Q: What does PET-OMat-S (machine-learned potential) give for ordered Hf0.5Zr0.5Mn2 [F-43m]?
A: The cell volume per atom is 14.3 Å3/atom.

Q: What does r²SCAN give for AgAlO2 [P63/mmc] (+2% biaxial strain in the (0001) plane)?
A: The cell volume per atom is 11.4 Å3/atom.
Experiment gives unstrained AgAlO2 (P63/mmc) a volume of 11.09 Å³/atom (diffraction).

Q: What does r2SCAN+D4 give for ordered K0.75Rb0.25F [Cmmm]?
A: The cell volume per atom is 19.6 Å3/atom.

Q: What does HSE give for Bi4MgO8 [P-1]?
A: The cell volume per atom is 15.3 Å3/atom.

Q: What does r²SCAN give for Sc4Ir [P-1]?
A: The cell volume per atom is 21.7 Å3/atom.

Task: estimate the r2SCAN+rVV10 result for SnCrCd [P4/nmm].
Answer: cell volume per atom 21.1 Å3/atom

Q: What does CHGNet 0.3.0 (machine-learned potential) give for FeCo2Sb [I4/mmm]?
A: The cell volume per atom is 13.4 Å3/atom.

Q: What does r²SCAN give for NbNaS3 [R-3]?
A: The cell volume per atom is 22.8 Å3/atom.

Q: What does OFR2 give for AlPdBaSi2 [I4mm]?
A: The cell volume per atom is 20.4 Å3/atom.

Task: estimate the LDA result for Y2Se2Te [P-3m1].
Answer: cell volume per atom 27.2 Å3/atom

Task: estimate the GGA-PBEsol result for Pb2ScLiO6 [R3] (+0.8% axial strain in the [11-20] direction).
Answer: cell volume per atom 12.6 Å3/atom

Task: estimate the GGA-PBEsol result for ZnLa2BaSe5 [I4/mcm].
Answer: cell volume per atom 26.2 Å3/atom

Task: estimate the MACE-MPA-0 (machine-learned potential) result for Cd3ZnS4 [R3m].
Answer: cell volume per atom 24.7 Å3/atom

Task: estimate the HSE12 result for V3Ba2O9 [P2_1] (biaxial ε_∥ = -1%, (001) plane).
Answer: cell volume per atom 14.8 Å3/atom
In experiments on unstrained V3Ba2O9 (P21), the volume is 14.70 Å³/atom (diffraction).

Task: estimate the MEAM (force field) result for CoMn [Pm-3m] (biaxial ε_∥ = +2.4%, (110) plane).
Answer: cell volume per atom 11.7 Å3/atom

Q: What does PET-MAD-S 1.6 (machine-learned potential) give for K2Fr2OI2 [I4/mmm]?
A: The cell volume per atom is 43.3 Å3/atom.

Q: What does optB88-vdW give for TiRu3 [Pm-3m]?
A: The cell volume per atom is 14.2 Å3/atom.

Task: estimate the MS-B86bl result for RhCo3Si8 [Pm-3m].
Answer: cell volume per atom 13.2 Å3/atom

Q: What does GGA-PBEsol give for Hg3SSeTe [Cm]?
A: The cell volume per atom is 29.4 Å3/atom.

Task: estimate the HSE result for AuSr2 [Cmce].
Answer: cell volume per atom 43.5 Å3/atom

Task: estimate the SevenNet-l3i5 (machine-learned potential) result for GaCdCuS3 [Cm].
Answer: cell volume per atom 21.3 Å3/atom

Task: estimate the PET-OMat-S (machine-learned potential) result for Mo3As [Pm-3n].
Answer: cell volume per atom 15.2 Å3/atom

Q: What does HISS give for In2BNP2 [Cm] (-2.25% axial strain in the [001] direction)?
A: The cell volume per atom is 16.5 Å3/atom.

Q: What does SevenNet-l3i5 (machine-learned potential) give for Nb5Hf2 [R-3m] (remark: doubtful: it relaxed to a cell whose proportions differ from the given one's by over 8%)?
A: The cell volume per atom is 19.4 Å3/atom.